First-principles data

PBEsol run on CuGaO2 (space group P3m1) finished: density of states within about 0.2 eV of the Fermi level = 0.410 states/eV per atom, mean Fermi velocity = 1.353 10⁵ m/s, spin polarisation near the Fermi level = -16.97 %, largest spin moment on one atom = 0.097 μB
PBEsol run on B20 RuSi, ε_[111] = -3%, uniaxial finished: energy relative to the unstrained cell = 13.96 meV/atom, uniaxial stress, positive in tension = -11.36 GPa
MACE-MPA-0+D3(BJ) (machine-learned potential) run on Sr2PbZrO6 (space group P4/mmm), P = 4.5 GPa finished: volume = 14.5 Å³ per atom
r²SCAN run on antiperovskite Y3InC, (110)-plane biaxial strain: -1.2% finished: energy relative to the unstrained cell = 4.451 meV/atom, mean in-plane stress, positive in tension = -2.478 GPa
GFN1-xTB (tight binding) run on TaW2ZrS8 (space group Pmm2) (remark: without LO-TO splitting) finished: highest zone-center phonon frequency = 401 cm⁻¹
PBEsol run on NiFe (space group P-6m2), -2.4% uniaxial strain along [1-100] finished: lattice constant a = 2.436 Å, lattice constant c = 4.069 Å, density = 8.926 g/cm³, mean distance to the nearest neighbour = 2.436 Å, shortest distance from Fe to its first shell of neighbours = 2.436 Å, longest distance from Fe to its first shell of neighbours = 2.506 Å [experimental value: unstrained NiFe (tetrataenite, P4/mmm): density = 8.275 g/cm³ (calculated from cell)]
LDA run on B2NP (space group R3m) finished: lowest optical phonon at the zone centre (negative if imaginary) = 291.0 cm⁻¹
PBE run on zincblende CdS (space group F-43m) (remark: doubtful) finished: mean electronic relative permittivity = 6.282 [experimental value: electronic permittivity = 5.27 (zincblende)]
MACE-MPA-0 (machine-learned potential) run on GeSSe (space group I212121) finished: bulk modulus = 21 GPa
PBE run on Mg3CdF8 (space group P2/m) finished: volume = 12.7 Å³ per atom
optB88-vdW run on Ti3SiO8 (space group C2/m), at the lattice parameters of Sn3SiO8 finished: computed smallest direct gap = 1.287 eV
PET-OMat-S (machine-learned potential) run on GaAl5P3Sb3 (space group Cm), ε_[010] = -1%, uniaxial finished: volume = 25.2 Å³ per atom
r²SCAN run on Sn4Ge2HfSiO16 (space group Fmmm), +1.2% [001]/[010] shear strain finished: mean electron effective mass = 0.27 electron masses
PBE+D3(BJ) run on MoSTe (space group P3m1), (0001)-plane biaxial strain: -1% finished: lattice constant a = 3.287 Å, lattice constant c = 25.84 Å, density = 7.024 g/cm³, mean distance to the nearest neighbour = 2.533 Å, shortest distance from S to its first shell of neighbours = 2.406 Å, longest distance from S to its first shell of neighbours = 2.430 Å
PBEsol run on LuVO3 (space group Pm-3m) finished: density = 8.607 g/cm³, mean distance to the nearest neighbour = 2.032 Å, lattice constant a = 3.753 Å, mean distance from the Lu site to its 12 nearest neighbours = 2.654 Å
LDA run on Ba2ZrTiO6 (space group Fm-3m), at 2.5 GPa finished: computed band gap = 2.27 eV [experimental value: Ba2ZrTiO6 (alloy, Pm-3m) at ambient pressure: band gap = 3.3 eV (diffuse reflectance)]
GLLB-SC run on CdZn5S3Se3 (space group P3m1), +2.25% [1-100]/[11-20] shear strain finished: hole mass (harmonic mean over directions) = 0.427 m_e
PET-MAD-S 1.6 (machine-learned potential) run on Mg2Cd3STe4 (space group Cm) finished: lowest optical phonon at the zone centre (negative if imaginary) = 32.32 cm⁻¹
MACE-MPA-0 (machine-learned potential) run on anatase HfO2 finished: shear modulus (Hill average) = 45.57 GPa, Young's modulus (Hill average) = 125.2 GPa, energy relative to the Pca21 structure = -19.95 meV/atom, Poisson's ratio (Hill average) = 0.373, longitudinal speed of sound in a polycrystal = 5.252 km/s, transverse speed of sound in a polycrystal = 2.361 km/s [experimental value: HfO2 (P21/c): shear modulus = 109.2 GPa (powder, sonic resonance at room temperature); HfO2 (monoclinic, P21/c): Young's modulus = 240 GPa (298 K); HfO2 (phase not stated): Poisson's ratio = 0.2]
rSCAN run on lonsdaleite (C), (0001)-plane biaxial strain: +1% finished: volume = 5.7 Å³ per atom [experimental value: unstrained C (P63/mmc): volume = 5.66 Å³/atom (diffraction)]
LDA run on CeAuSb2 (space group P4/nmm) (remark: doubtful) finished: density of states within about 0.2 eV of the Fermi level = 1.352 states/eV per atom, spin polarisation near the Fermi level = 64.02 %
PBEsol run on CdSnO3 (space group C2/m), (100)-plane biaxial strain: +0.8% finished: computed band gap = 0.76 eV [experimental value: unstrained CdSnO3 (perovskite): band gap = 3.0 eV]
PBEsol run on In3Ga3N4As2 (space group P3m1), ε_[0001] = +1.5%, uniaxial finished: lattice constant a = 3.546 Å, lattice constant c = 18.69 Å, density = 6.197 g/cm³, mean distance to the nearest neighbour = 2.162 Å, shortest distance from In to its first shell of neighbours = 2.136 Å, longest distance from In to its first shell of neighbours = 2.211 Å
GFN1-xTB (tight binding) run on Ge3C (space group R3m) (remark: without LO-TO splitting) finished: highest zone-center phonon frequency = 509 cm⁻¹